{"formula": "Zr7SnMo8O32", "sg": "I-4, tetragonal", "xc": "r2SCAN+U", "E_form [eV per atom]": -2.8}
{"formula": "Co3S4", "sg": "Fd-3m", "xc": "r²SCAN", "E_form [eV per atom]": -0.5, "measured": "formation enthalpy = -358.99 kJ/mol, or -0.53152 eV/atom (298 K)"}
{"formula": "Cs2NaAsBr6", "sg": "Fm-3m, cubic", "xc": "r2SCAN+rVV10", "E_form [eV per atom]": -1.4}
{"formula": "RhGa", "sg": "Pm-3m, cubic", "case": "no spin", "xc": "r²SCAN", "E_form [eV per atom]": -0.7}
{"formula": "La3CuGeS7", "sg": "P6_3, hexagonal", "xc": "HSE", "E_form [eV per atom]": -1.8}
{"formula": "CuCd8Sb15", "sg": "P1, triclinic", "xc": "r2SCAN+rVV10", "E_form [eV per atom]": 0.0}
{"formula": "rhombohedral KNbO3", "sg": "R3m", "xc": "r²SCAN", "E_form [eV per atom]": -2.8, "measured": "KNbO3 (orthorhombic perovskite, Amm2): formation enthalpy = -1336 kJ/mol (powder, 298 K, oxide melt solution calorimetry with thermochemical cycle)"}
{"formula": "PrTh4N5", "sg": "I4/m", "xc": "r²SCAN", "E_form [eV per atom]": -1.7}
{"formula": "Y5Ni2Bi", "sg": "I4/mcm", "xc": "r²SCAN", "E_form [eV per atom]": -0.5}
{"formula": "strontium cobalt tungstate (Sr2CoWO6)", "sg": "C2/m, monoclinic", "xc": "r2SCAN+U", "E_form [eV per atom]": -2.6}
{"formula": "Zn8In7AlP8S8", "sg": "R3m", "xc": "B3LYP", "E_form [eV per atom]": -0.7}
{"formula": "K4(CO3)2·3H2O", "sg": "C2/c, monoclinic", "xc": "r²SCAN", "E_form [eV per atom]": -1.6}
{"formula": "AsSe2", "sg": "C2, monoclinic", "xc": "r2SCAN+rVV10", "E_form [eV per atom]": -0.1}
{"formula": "silicon(IV) sulfide (SiS2)", "sg": "P6_3mc, hexagonal", "xc": "vdW-DF-cx", "E_form [eV per atom]": -0.6, "measured": "SiS2 (Ibam): formation enthalpy = -250 kJ/mol (298 K, thermochemical tables)"}
{"formula": "Bi8Ir7SiO32", "sg": "P1, triclinic", "xc": "r2SCANh", "E_form [eV per atom]": -1.1}
{"formula": "CuAuGa2O4", "sg": "P-6m2", "xc": "r²SCAN", "E_form [eV per atom]": -1.4}
{"formula": "Y2AuS", "sg": "Cmcm, orthorhombic", "xc": "r²SCAN", "E_form [eV per atom]": -1.6}
{"formula": "SrCu2SiSe4", "sg": "I222, orthorhombic", "xc": "r2SCANh", "E_form [eV per atom]": -0.9}
{"formula": "Sc2Zr3N4", "sg": "C2/m, monoclinic", "xc": "r²SCAN", "E_form [eV per atom]": -1.8}
{"formula": "Cs24Pr7AlO24", "sg": "Cm, monoclinic", "xc": "r2SCAN0", "E_form [eV per atom]": -1.9}
{"formula": "SrNi2Si2N", "sg": "I4/mmm, tetragonal", "xc": "r²SCAN", "E_form [eV per atom]": -0.8}
{"formula": "Pb2CdI6", "sg": "P-31m, trigonal", "xc": "r2SCAN+rVV10", "E_form [eV per atom]": -0.7}
{"formula": "beta-gallium monoselenide", "sg": "P6_3/mmc, hexagonal", "xc": "r2SCAN+rVV10", "E_form [eV per atom]": -0.7, "measured": "GaSe (P-6m2): formation enthalpy = -159 kJ/mol, or -0.824 eV/atom (298 K)"}
{"formula": "Y3PTe3", "sg": "P2_1/m, monoclinic", "xc": "r2SCAN+rVV10", "E_form [eV per atom]": -1.7}